{"compound": "Sn2S3Se", "space_group": "P3m1", "system": "-0.5% biaxial strain in the (0001) plane", "method": "PBE0@PBE", "theoretical direct gap Eg,dir [eV]": 2.473}
{"compound": "ordered InP0.5As0.5", "space_group": "R3m, rhombohedral", "system": "+1.2% biaxial strain in the (0001) plane", "method": "PBE+D3(BJ)", "remark": "doubtful: the gap is so narrow that the bands may be crossed or inverted", "theoretical direct gap Eg,dir [eV]": 0.040}
{"compound": "La2CdS4", "space_group": "Fd-3m, cubic", "system": "at 1.5 GPa", "method": "HSE06@PBE", "theoretical direct gap Eg,dir [eV]": 1.942, "lab value": "La2CdS4 (Th3P4 type, I-43d) at ambient pressure: band gap 2.6 eV"}
{"compound": "Mg3CdGe4O8", "space_group": "Pm, monoclinic", "method": "hybrid DFT (HSE06)", "theoretical direct gap Eg,dir [eV]": 2.425}
{"compound": "hexagonal yttrium oxide", "space_group": "P-3m1, trigonal", "method": "PW91", "theoretical direct gap Eg,dir [eV]": 4.487, "lab value": "Y2O3 (Ia-3): optical gap 5.61 eV (polycrystal, Tauc analysis of the UV absorption edge)"}
{"compound": "Rb2AgI3", "space_group": "P-3m1, trigonal", "method": "HSE06@PBE", "theoretical direct gap Eg,dir [eV]": 3.538}
{"compound": "CdPbTe2", "space_group": "P3m1, trigonal", "method": "DFT (PBE)", "theoretical direct gap Eg,dir [eV]": 1.254}
{"compound": "GaGe2SbS5", "system": "2D sheet", "method": "DFT (PBE)", "theoretical direct gap Eg,dir [eV]": 0.773}
{"compound": "MgTe3", "space_group": "P-42_1m, tetragonal", "system": "-2% biaxial strain in the (001) plane", "method": "revPBE", "theoretical direct gap Eg,dir [eV]": 0.783}
{"compound": "Sr2HfZrO6", "space_group": "P4/mmm", "method": "DFT (r2SCAN)", "theoretical direct gap Eg,dir [eV]": 4.348}
{"compound": "GeSi5C5Sn", "space_group": "R3, rhombohedral", "system": "-2% biaxial strain in the (0001) plane", "method": "HSE06@PBE", "theoretical direct gap Eg,dir [eV]": 2.752}
{"compound": "ZnB2ZrO6", "space_group": "R-3, rhombohedral", "system": "on the lattice of CdB2ZrO6", "method": "HSE06@PBE", "theoretical direct gap Eg,dir [eV]": 5.754}
{"compound": "CsSr2AsI2", "space_group": "P-6m2, hexagonal", "method": "GW (G0W0@LDA)", "theoretical direct gap Eg,dir [eV]": 1.054}
{"compound": "zincblende aluminum phosphide", "method": "PBE0", "theoretical direct gap Eg,dir [eV]": 4.949, "lab value": "smallest direct gap 3.62 eV"}
{"compound": "Cu2O", "space_group": "Pn-3m", "method": "AM05", "theoretical direct gap Eg,dir [eV]": 0.579, "lab value": "band gap 2.2 eV (cuprite)"}
{"compound": "LiTaF3", "space_group": "R-3, rhombohedral", "method": "DFT (PBEsol)", "theoretical direct gap Eg,dir [eV]": 0.415}
{"compound": "Ba2OI2", "space_group": "Cmmm, orthorhombic", "method": "HSE06@PBE", "theoretical direct gap Eg,dir [eV]": 3.595}
{"compound": "4H-zinc sulfide", "method": "HSE06@PBE", "theoretical direct gap Eg,dir [eV]": 3.353, "lab value": "band gap 3.85 eV (4H)"}
{"compound": "rutile titanium dioxide", "space_group": "P4_2/mnm, tetragonal", "system": "+1.5% biaxial strain in the (100) plane", "method": "GW (G0W0@PBE)", "theoretical direct gap Eg,dir [eV]": 3.158, "lab value": "unstrained TiO2 (rutile, P42/mnm): smallest direct gap 3.2 eV"}
{"compound": "ordered Sn0.125Si0.875", "space_group": "Pm, monoclinic", "system": "on the lattice of GeSi7", "method": "hybrid DFT (HSE06)", "theoretical direct gap Eg,dir [eV]": 0.458}
{"compound": "Hg2Mg2S3Se", "space_group": "P3m1", "method": "r2SCANh", "theoretical direct gap Eg,dir [eV]": 1.059}
{"compound": "Cd2AlIn3O8", "space_group": "R-3m, rhombohedral", "method": "HSE06@PBE", "theoretical direct gap Eg,dir [eV]": 2.473}
{"compound": "In2ScGaO6", "space_group": "P-6m2, hexagonal", "system": "on the lattice of In2ScAlO6", "method": "DFT (PBE)", "theoretical direct gap Eg,dir [eV]": 2.282}
{"compound": "Rb3Cl2Br", "space_group": "P-6m2, hexagonal", "method": "GW (G0W0@LDA)", "theoretical direct gap Eg,dir [eV]": 6.802}